Computed values

lead(II,IV) oxide [Pbam], -0.5% (001) biaxial strain | DFT-PBEsol | mean atomic volume: 16.5 Å³/atom; vs experiment: unstrained Pb3O4 (P42/mbc): volume = 18.20 Å³/atom (293 K, diffraction)
Ni2Cu2Al3 [I4mm] | DFT-PBEsol | mean atomic volume: 12.0 Å³/atom
silicon monosulfide [Cmc2_1], uniaxially strained by +2.25% along [100] | HSE06+D3(BJ) | mean atomic volume: 21.5 Å³/atom
CsNa2SbSe4 [I-42m], uniaxially strained by -0.8% along [100] | DFT-PBEsol | mean atomic volume: 32.8 Å³/atom